DFT results

HSE06 predicts that CdHg2S2Se in R3m (-1.5% biaxial strain parallel to (0001)) has an average volume per atom of 26.6 Å³/atom. HISS gives MgZnPt6 in Fm-3m (-1.6% biaxial strain in the (111) plane) an average volume per atom of 14.4 Å³/atom. PBEsol gives MgZnSe2 in Pmn2_1 an average volume per atom of 24.2 Å³/atom. vdW-DF2 gives HfTiS2Se2 in P2/m an average volume per atom of 24.8 Å³/atom. r2SCAN gives Lu5Se4S in I4/mmm an average volume per atom of 21.7 Å³/atom. HSE12s predicts that Pd2CdAuZn in Cmcm has an average volume per atom of 16.1 Å³/atom. MS0 predicts that Ti2N2O in Cmc2_1 has an average volume per atom of 16.5 Å³/atom. r²SCAN+D3(BJ)-ATM+SOC predicts that In5Al3As4Sb4 in R3m has an average volume per atom of 29.2 Å³/atom. PET-OMAD-S (machine-learned potential) predicts that zinc-blende gallium(III) antimonide in F-43m has an average volume per atom of 28.5 Å³/atom. r2SCAN predicts that zinc fluorotitanate in Fm-3m (at a pressure of 12 GPa) has an average volume per atom of 13.3 Å³/atom. AM05 predicts that Ca3SeTe2 in P-3m1 has an average volume per atom of 29.5 Å³/atom. HSE06+D3(BJ) gives C5H8N4O4 in Cc an average volume per atom of 9.3 Å³/atom. When it is measured, the volume is 9.56 Å³/atom (293 K, diffraction). HSE06 predicts that CdZnSSe in P6_3mc has an average volume per atom of 24.3 Å³/atom. HSE06 predicts that Ni5Au2Sn in I4/mmm has an average volume per atom of 13.3 Å³/atom. PET-MAD-S 1.6 (machine-learned potential) gives Hg2SnS2Te in I4/mmm (at a pressure of 4.5 GPa) an average volume per atom of 23.4 Å³/atom. r2SCAN gives chalcopyrite cadmium silicon diarsenide (-2% uniaxial deformation along [001]) an average volume per atom of 23.8 Å³/atom. PBEsol predicts that AlBAs2 in R3m has an average volume per atom of 18.1 Å³/atom. PBEsol gives TiVRh in P2/c (+3% biaxial strain parallel to (001)) an average volume per atom of 14.4 Å³/atom. PET-OMAD-S (machine-learned potential) predicts that Sn4Cd3PbSe2Te6 in Pm has an average volume per atom of 28.5 Å³/atom. MS-PBEl gives TaW4Mo5 in P4/mmm an average volume per atom of 15.8 Å³/atom. PBEsol predicts that Pb4GeSTe4 in I4mm has an average volume per atom of 30.9 Å³/atom. PBEsol gives LiY2RuO6 in C2/m (at 10 GPa) an average volume per atom of 10.3 Å³/atom. MACE-MPA-0 (machine-learned potential) gives WAlO4 in Cmmm (+0.75% biaxial strain parallel to (001)) (remark: doubtful: it relaxed to a cell whose proportions differ from the given one's by over 8%) an average volume per atom of 10.7 Å³/atom. Experimentally, unstrained WAlO4 (C2/m) has a volume of 9.78 Å³/atom (diffraction). vdW-DF3-opt1 predicts that krypton in Fm-3m has an average volume per atom of 42.1 Å³/atom.